Simulation summary

Q: What does B3LYP give for BiO4V (P4/nbm) (+2.4% uniaxial strain along [100], other dimensions held)?
A: The theoretical smallest direct gap is 2.754 eV.

Q: What does PBEsol give for Hf2O8TiZr (C222) (+3.6% biaxial strain in the (001) plane)?
A: The energy relative to the unstrained cell is 19.21 meV/atom and the mean in-plane stress, positive in tension is 6.503 GPa.

Q: What does MACE-MPA-0 (machine-learned potential) give for Cu2MgO4 (I41/amd)?
A: The energy relative to the I41/a structure is 10.15 meV/atom.

Task: estimate the PBE+D3(BJ) result for ReS2Se2V (P3m1).
Answer: volume 17 Å³/atom

Task: estimate the PBE+D3(BJ) result for BiI2 (I4/mmm).
Answer: density of states within about 0.2 eV of the Fermi level 0.577 states/eV per atom, mean Fermi velocity 5.322 10⁵ m/s, Drude plasma energy (mean over directions) 3.737 eV, Drude plasma energy (in the basal plane) 4.301 eV, Drude plasma energy (along c) 2.214 eV and resistivity times mean free path, ρλ (mean over directions) 20.50 10⁻¹⁶ Ω m²

Q: What does PBEsol give for CdF8Sr3 (C2/m)?
A: The mean distance from the Cd site to its 8 nearest neighbours is 2.388 Å.

Q: What does PBE give for cubic O3SrTi (Pm-3m) (+2.25% shear strain between [110] and [001])?
A: The energy relative to the unstrained cell is 2.105 meV/atom and the shear stress is 2.465 GPa.

Task: estimate the PBE result for WO3 (Cmcm).
Answer: volume 14 Å³/atom
Experimentally, WO3 (P21/c) has a volume of 13.22 Å³/atom (diffraction).

Task: estimate the PBE result for K2WCl6 (Fm-3m).
Answer: density of states within about 0.2 eV of the Fermi level 1.239 states/eV per atom

Q: What does PBE+D3(BJ) give for SnTeO4 (Cmmm)?
A: The lowest optical phonon at the zone centre (negative if imaginary) is 84.31 cm⁻¹.

Task: estimate the PBEsol result for PbSe2Sr (R-3m).
Answer: formation energy -1.3 eV/atom

Task: estimate the SCAN result for IrRu3 (P-3m1) (-1% biaxial strain in the (11-20) plane).
Answer: density of states within about 0.2 eV of the Fermi level 0.742 states/eV per atom